DFT results

Task: estimate the r²SCAN+U result for Co$_{2}$Ba$_{2}$O$_{5}$ (I4/mmm).
Answer: atomic volume 14 Å^3/atom

Task: estimate the DFT (r2SCAN) result for Fe$_{2}$V$_{3}$B$_{14}$ (R$\bar{3}$m).
Answer: atomic volume 7 Å^3/atom

Q: What does r²SCAN+U give for Fe$_{2}$O$_{9}$P$_{2}$ (P$\bar{1}$)?
A: The atomic volume is 15 Å^3/atom.

Q: What does hybrid DFT (HSE06) give for RbVMoCl6 (P3m1)?
A: The atomic volume is 31 Å^3/atom.

Task: estimate the r²SCAN+rVV10 result for KPtTe2 (C2/m).
Answer: atomic volume 30 Å^3/atom

In the lab, SnBaO3 (Pm-3m) shows a volume of 13.87 Å³/atom (diffraction).
Q: What does DFT-PBE give for cubic perovskite SnBaO$_{3}$?
A: The atomic volume is 15 Å^3/atom.

Q: What does r²SCAN+U give for Co$_{3}$As$_{2}$O$_{6}$ (I$\bar{4}$3m)?
A: The atomic volume is 15 Å^3/atom.

Q: What does DFT (r2SCAN) give for Mo$_{2}$C (P$\bar{3}$m1)?
A: The atomic volume is 12 Å^3/atom.

Q: What does DFT-PBEsol give for TiNi6Al (P4/mmm)?
A: The atomic volume is 11 Å^3/atom.

Q: What does r²SCAN+rVV10 give for MoOCl$_{2}$ (C2/m)?
A: The atomic volume is 19 Å^3/atom.

Q: What does DFT (r2SCAN) give for Cs2SnF6 (P-3m1)?
A: The atomic volume is 19 Å^3/atom.

Task: estimate the DFT-PBE result for Heusler SnTiRh$_{2}$.
Answer: atomic volume 16 Å^3/atom